First-principles data

According to PBEsol+DMFT at 600 K with a fixed double counting, ZrFe$_4$Al [F-43m, #216] has a magnetic ions' share of the states at the poorer edge of the gap by DMFT, taken as 0 if there is no gap or a wide band sets it of 0.00 % and a mean lasting moment of the Fe atoms by DMFT of 1.10 μB. At the r²SCAN+DMFT at 600 K with a fixed double counting, paramagnetic level, L12 Ni$_3$Cu shows a paramagnet's gap by DMFT of 0.0 eV and a paramagnet's largest lasting local moment along one axis by DMFT of 0.22 μB. At the r²SCAN+rVV10 level, AgHg$_2$AlTe$_4$ [I-42m, #121] shows a formation energy of -0.28 eV per atom. According to r²SCAN, the (02-21) surface of ferroelectric LiTaO3 [R3c] has a surface energy of 1.39 J/m². Experiment gives Al(OH)3 (P21/c) a volume of 7.39 Å³/atom (diffraction). At the the RPA on the volume (on r²SCAN's orbitals) level, gibbsite Al(OH)3 [P21/c] shows a volume by the RPA of 7.69 Å³ per atom. At the r²SCAN level, LaHfCo$_6$B$_4$ [Pmmm, #47] shows a bulk modulus of 217 GPa. At the r²SCAN level, Fe5Ge2 [R-3m] shows a formation energy of -0.02 eV per atom. At the r²SCAN level, La$_{12}$Ni$_6$Ga [Im-3, #204] shows a bulk modulus of 40 GPa. According to r²SCAN, ScMnGe$_2$ [Pbam, #55] has a shear modulus of 69 GPa and a Young's modulus of 163 GPa. According to classical Monte Carlo in a field (on HSE06's hand-scaled couplings and r²SCAN+U's moments), Mn$_2$In$_2$O$_7$ [Fd-3m, #227] (couplings: orders-hse06, transition: Curie, tesla: 5, scale: 0.4) (remark: with the couplings times 0.4) has a peak entropy change in 5 T of 9.6 J/(kg K) and a peak entropy change in 5 T per volume of 62.3 mJ/(cm³ K). According to r²SCAN, ZnGeAsP [I2$_1$2$_1$2$_1$, #24] has a formation energy of -0.25 eV per atom. At the diffusion Monte Carlo on cohesion (with LDA's fixed nodes) level, CaAl$_2$O$_4$ [P2$_1$/c, #14] shows a cohesive energy by diffusion Monte Carlo of 6.22 eV per atom. At the a fit to the RPA's screening (on r²SCAN's bands) level, ZnIn$_2$SnP$_4$ [I-4, #82] shows an inverse range of the screening of 1.21 Å⁻¹. At the r²SCAN level, MnCo3 [Pmmn] shows a density of 8.27 g/cm³, a cohesive energy of 4.28 eV/atom and a states at Fermi level of 0.862 per eV per atom. At the r²SCAN+rVV10 level, AgCuZnGeTe$_4$ [I-4, #82] shows a mean linear thermal expansion at 300 K in the full quasi-harmonic approximation by r2SCAN of 9.3 10⁻⁶/K, a share of the positive part of the expansion at 300 K that modes with a negative Grüneisen parameter cancel, by r2SCAN of 18 %, a lowest thermal expansion in any direction at 300 K by r2SCAN of 4.3 10⁻⁶/K and a highest thermal expansion in any direction at 300 K by r2SCAN of 11.1 10⁻⁶/K. At the r²SCAN level, Ti$_3$Zn$_2$O(210) surface [P4$_1$32, #213] shows a surface energy of 2.00 J/m².